Computed values

We ran RPBE on TbInO3 (terbium indate) (P63cm, hexagonal) and found that its E_form is -2.39 eV/atom.
When hexagonal YAlO3 (P63/mmc) (on the r2SCAN structure) is calculated with G0W0@r²SCAN, the calculated direct band gap is 6.62 eV.
When wolframite-type indium orthotantalate (r²SCAN-relaxed geometry) is calculated with G0W0@r²SCAN, the calculated direct band gap is 5.92 eV.
We ran PBEsol on AgBiP2S6 (P-1) and found that its lattice parameter along the a axis is 6.348 Å, its length of lattice vector c is 9.643 Å, its lattice angle α is 93.32 degrees and its γ is 96.70 degrees. Measurements on it find a = 6.383, b = 7.144, c = 9.537 Å (single crystal, 298 K, single-crystal X-ray diffraction, on the paper's own axes).